* ZnCu2Sc3 (space group P4/mmm): r²SCAN mean atomic volume 17.5 Å³/atom
* In2S3 (space group R-3): r²SCAN mean atomic volume 23.1 Å³/atom; vs experimental value: In2S3 (R-3c): volume 21.83 Å³/atom (diffraction)
* Au4Ag4Pd3 (space group Immm): r²SCAN mean atomic volume 16.6 Å³/atom
* La4SiSbS2 (space group P2/m): r2SCAN+rVV10 mean atomic volume 29.1 Å³/atom
* Y2Ru3Ge (space group R-3m): r²SCAN mean atomic volume 17.8 Å³/atom
* Au6Ag2Mg (space group C2/m): r²SCAN mean atomic volume 17.9 Å³/atom
* LaBaTe2 (space group R-3m): r2SCAN+rVV10 mean atomic volume 37.7 Å³/atom
* ZrNaRbS3 (space group C2/c): r2SCAN+rVV10 mean atomic volume 26.9 Å³/atom
* Sn4PdIr (space group P4/mmm): r²SCAN mean atomic volume 21.9 Å³/atom
* ZnAg3Ca2 (space group Fmmm): r²SCAN mean atomic volume 23.0 Å³/atom
* CeO5Se (space group C2/c): r²SCAN mean atomic volume 17.3 Å³/atom
* Zn3Cu2Ni2 (space group Cmmm): r²SCAN mean atomic volume 12.0 Å³/atom